First-principles data

Calculations on CuTi$_3$ (Pm$\bar{3}$m) with SevenNet-0 (machine-learned potential) yield a V/N of 15.7 Å³ per atom. In experiments on CuTi3 (P4/mmm), the volume is 15.53 Å³/atom (diffraction).